Task: estimate the PET-MAD-S 1.6 (machine-learned potential) result for cubic gallium nitride.
Answer: empirical Vickers hardness estimate 16.64 GPa, isotropic aggregate VP 7.418 km s⁻¹, polycrystalline transverse sound velocity 4.246 km s⁻¹ and Debye temperature from elastic constants 624.6 K
Experiment gives GaN (F-43m) a Knoop hardness of 1830 kgf/mm², or 17.95 GPa (zincblende). Experiment gives GaN (P63mc) a longitudinal speed of sound of 7.8 km/s (from the single-crystal elastic constants) and a transverse speed of sound of 4.444 km/s (single crystal, average of measured single-crystal elastic constants). Experiment gives GaN (wurtzite, P63mc) a Debye temperature of 600 K.